Calculations on PbHg2ZnTe4 [Pmm2, orthorhombic] with PBEsol+D3 yield a formation energy per atom of -0.1 eV per atom.

With WC, we obtain for MgLaAg2 [R-3m, rhombohedral] a D(E) averaged from about 0.2 eV below to about 0.2 eV above E_F of 0.773 states/eV per atom and a mean Fermi velocity ⟨v_F⟩ of 4.577 10⁵ m/s.

Calculations on vanadium aluminum carbide MAX phase [P63/mmc, hexagonal] (-1% (10-10) biaxial strain) with DFT (PBEsol) yield an electron-phonon coupling strength λ of 0.255 and an electron mean free path λ (300 K) of 8.528 nm.

As measured, unstrained VPt (P4/mmm) has a volume of 14.08 Å³/atom (diffraction). With SCAN, we obtain for VPt [P4/mmm, tetragonal] (+4.5% (100) biaxial strain) an average volume per atom of 15 A^3/atom.

With r2SCAN+D3(BJ)-ATM, we obtain for Na2Sn2O5 [C2/m] (remark: doubtful: it includes the strain energy of another functional's geometry) a formation energy per atom of -1.7 eV per atom.

Calculations on SnGe3Si8 [P3m1, trigonal] with HISS+SOC yield a calculated minimum direct band gap of 1.145 eV and a direction-averaged hole mass m_h (harmonic mean) of 0.228 m0.

With DFT (r2SCAN), we obtain for Y2PtCu [Amm2] a D(E) averaged from about 0.2 eV below to about 0.2 eV above E_F of 0.604 states/eV per atom, a mean Fermi velocity ⟨v_F⟩ of 4.389 10⁵ m/s, a ħω_p (directional average) of 4.037 eV and a ρ × λ (directional average) of 16.04 10⁻¹⁶ Ω m².

As measured, Mg2GeO4 (spinel, Fd-3m) has an optical gap of 5.1 eV (film, spectroscopic ellipsometry). Calculations on Mg2GeO4 [Fd-3m] (-2% biaxial strain in the (001) plane) with hybrid DFT (HSE06) yield a calculated minimum direct band gap of 5.416 eV.